Calculated properties

| formula | symmetry | system | theory | volume per atom [Å³ per atom] | experiment |
|---|---|---|---|---|---|
| MgSiO3 | C2/m | -1.5% biaxial strain in the (100) plane | MACE-MPA-0 (machine-learned potential) | 10.3 | unstrained MgSiO3 (Pbca): volume = 10.40 Å³/atom (diffraction) |
| trigonal WMoS₂Se₂ | P3m1 | -1% biaxial strain parallel to (0001) | PBE+D3(BJ) | 18.2 | - |
| cubic PbTiO3 | Pm-3m | - | DFT (PBEsol) | 12.1 | PbTiO3 (P4mm): volume = 12.62 Å³/atom (298 K, diffraction) |
| orthorhombic FePI | Pmn2₁ | - | revPBE | 19.1 | - |
| SnSiC2 | P63mc | P3m1 order with 50% unlike pairs | PET-OMAD-S+D3(BJ) (machine-learned potential) | 12.8 | - |
| rhombohedral Mg₄SiGe | R3̄m | +1.6% biaxial strain parallel to (0001) | DFT (PBE) | 22.3 | - |
| rock salt BaTe | Fm3̄m | - | PET-OMAD-S (machine-learned potential) | 41.9 | volume = 42.62 Å³/atom (diffraction) |
| rock salt ZrC | Fm3̄m | - | RPBE+SOC | 13.3 | volume = 12.98 Å³/atom (298 K, diffraction) |
| rhombohedral calcium nickel oxide (CaNi₄O₈) | R3̄m | - | SevenNet-0 (machine-learned potential) | 12.3 | - |
| GaAlP2 | Cm | +1.6% biaxial strain in the (001) plane | GFN1-xTB (tight binding) | 22.3 | - |
| orthorhombic TbMoFe₁₁ intermetallic | Imm2 | - | DFT (PBE) | 13.0 | - |
| orthorhombic gold scandium tin oxide (AuScSn₂O₆) | Pmm2 | under 7.5 GPa | DFT (PBEsol) | 12.4 | - |
| YScInN3 | P3m1 | -3% uniaxial strain along [0001] | PET-OMAD-S (machine-learned potential) | 12.4 | - |
| CdZnO2 | R3m | - | PBE+D3(BJ) | 14.1 | - |
| β-BeO | - | - | DFT (PBE) | 7.3 | volume = 6.97 Å³/atom (diffraction) |
| monoclinic indium gallium aluminum phosphide (In₂Ga₃AlP₆) | Cm | - | PET-OMat-S (machine-learned potential) | 22.6 | - |
| trigonal lanthanum yttrium oxide (La₃YO₆) | P3m1 | - | DFT-LDA | 14.9 | - |
| tetragonal tantalum germanide (TaGe₂) | I4/mmm | - | rev-vdW-DF2 | 16.7 | TaGe2 (P6222): volume = 15.79 Å³/atom (diffraction) |
| trigonal GeSi₇C₇Sn | P3m1 | - | GFN1-xTB (tight binding) | 12.6 | - |
| cubic NiCu₂ intermetallic | Fm3̄m | - | DFT-LDA | 12.5 | - |
| LaAu | Cmcm | -1% biaxial strain in the (001) plane | r2SCAN meta-GGA | 27.5 | - |
| trigonal MgSiAs₂ | P3m1 | - | AM05 | 24.5 | - |
| WNbO4 | Cmmm | - | DFT (PBE) | 11.7 | - |
| rhombohedral MoCuAl₁₀ intermetallic | R3̄ | - | PET-OMat-S (machine-learned potential) | 15.7 | - |
| tetragonal cadmium zinc oxide (CdZn₄O₅) | I4̄m2 | - | r2SCAN meta-GGA | 12.7 | - |
| ZnSiN2 | P3m1 | at 9 GPa | DFT-LDA | 9.8 | - |
| In2AsSb | P-4m2 | - | DFT (PBE) | 33.0 | - |
| orthorhombic barium strontium titanium oxide (BaSrTi₂O₆) | Amm2 | - | DFT (PBE) | 12.8 | - |
| orthorhombic tantalum vanadium oxide (TaV₃O₈) | Amm2 | uniaxial strain ε = +0.5% along [010] | DFT (PBEsol) | 12.0 | - |
| tetragonal hafnium germanide (Hf₃Ge₂) | P4/mbm | -3% biaxial strain parallel to (110) | CHGNet 0.3.0 (machine-learned potential) | 18.6 | - |
| monoclinic TiGeSi | C2/c | - | MACE-MPA-0 (machine-learned potential) | 15.0 | - |
| BaGa2As2 | P21/c | -1.5% biaxial strain in the (010) plane | PET-OMAD-S (machine-learned potential) | 24.7 | unstrained BaGa2As2 (P21/c): volume = 25.62 Å³/atom (200 K, diffraction) |